Computed values

* calcium tungstate (I41/amd, tetragonal): r2SCAN0 calculated widest gap near the Fermi level 7.190 eV, calculated gap between filled and empty levels 7.190 eV
* Eu2CoS2Te2O14 (P-1, triclinic), O-site Se (SeO) (site 7 of 7), substituted fraction x = 1/28: HSE06 hybrid DFT (remark: doubtful) calculated widest gap near the Fermi level 1.588 eV
* Rb2Se5 (C2/m, monoclinic), neutral Se vacancy defect (VSe) (4-fold site), 28-atom supercell: r2SCAN meta-GGA calculated widest gap near the Fermi level 1.016 eV, calculated gap between filled and empty levels 0.000 eV
* Mg2CrCo3S8 (R-3m, rhombohedral), Co-site Sn (SnCo), substituted fraction x = 1/6: HSE06 hybrid DFT (remark: not the ground state) calculated widest gap near the Fermi level 0.910 eV, calculated gap between filled and empty levels 0.000 eV, net spin moment of the cell 7 μB, largest spin moment on one atom 3.003 μB
* ZnTiNb2O8 (P2, monoclinic), neutral Ti interstitial (Ti_i), 24-atom supercell: OFR2 calculated widest gap near the Fermi level 2.487 eV, calculated gap between filled and empty levels 0.000 eV
* ScSb5Se3Te6 (P1, triclinic), neutral Sc on the Sb site (ScSb) (site 2 of 5), 30-atom supercell: rVV10 calculated widest gap near the Fermi level 0.517 eV, calculated gap between filled and empty levels 0.517 eV
* Ba2LaFeO6 (Fm-3m): HSE06 hybrid DFT (remark: not the ground state) calculated widest gap near the Fermi level 2.153 eV, calculated gap between filled and empty levels 2.153 eV, largest spin moment on one atom 2.846 μB
* Ag2CdSiS4 (Pmn21, orthorhombic), Cd-site Co (CoCd), substituted fraction x = 1/4: r2SCAN+rVV10 calculated widest gap near the Fermi level 1.114 eV, calculated gap between filled and empty levels 1.114 eV [measured: undoped Ag2CdSiS4 (Pmn21): band gap 2.56 eV (powder, diffuse reflectance)]
* Mo4SSeTe6 (Cm): HSE06 hybrid DFT calculated widest gap near the Fermi level 0.746 eV, calculated gap between filled and empty levels 0.746 eV
* MgCdZn8Te10 (P1), neutral Te vacancy (site 6 of 10), 40-atom cell: r2SCAN+D4 calculated widest gap near the Fermi level 1.709 eV, calculated gap between filled and empty levels 1.709 eV
* zinc orthovanadate (Cmce, orthorhombic), Zn-site Ag (Ag_Zn) (site 2 of 2), substituted fraction x = 1/6: r2SCAN meta-GGA (remark: doubtful) calculated widest gap near the Fermi level 1.793 eV [measured: undoped Zn3V2O8 (Cmce): band gap 2.96 eV (powder, UV-vis absorption edge with integrating sphere)]
* SiO2 (Pnnm), N substituting for O (site 1 of 3), 6.25% N: HSE06 hybrid DFT calculated widest gap near the Fermi level 3.409 eV, calculated gap between filled and empty levels 2.928 eV, net spin moment of the cell 1 μB, largest spin moment on one atom 0.614 μB [measured: undoped SiO2 (amorphous, fused silica): band gap 9.0 eV (298 K)]